Computed values

TiW5Al2 (P-4m2) | EAM (force field) | bulk modulus B: 254 GPa
trigonal In₂Al₄P₃Sb₃ (P3m1, no. 156) | SG4 | V/N: 26 Å³ per atom
rock-salt HgTe (Fm-3m), at 3 GPa | WC | calculated E_gap: 0.0 eV; vs observed: HgTe (F-43m) at ambient pressure: band gap = 0 eV (a semimetal, at an unstated temperature)
monoclinic Ba₂Bi₂O₇ (C2/m, no. 12), ε_biax = -2.4% in the (010) plane | PET-MAD-S 1.6 (machine-learned potential) | V/N: 21 Å³ per atom
HfV2WO10 (P4) | mTASK | R at 589 nm: 15.90 % | optical constant n at 589 nm: 2.326 | extinction coefficient at 589 nm: 0.015 | optical constant n at 193 nm: 1.613 | extinction coefficient at 193 nm: 1.232
tetragonal MoRu₃Si₂ (P4/mmm, no. 123) | r2SCAN meta-GGA | enthalpy of formation: -0.5 eV per atom
triclinic C₇H₁₁NO₅ (P1̄, no. 2), +1% [010] uniaxial strain | rVV10 (remark: doubtful) | conduction-band effective mass: 7.43 mₑ
Heusler MnCo₂Sn, +1% [110] uniaxial strain | HSE06 hybrid DFT | magnetic moment: 1.5 μB/atom; vs observed: unstrained MnCo2Sn (Fm-3m): saturation moment per atom = 1.27 μB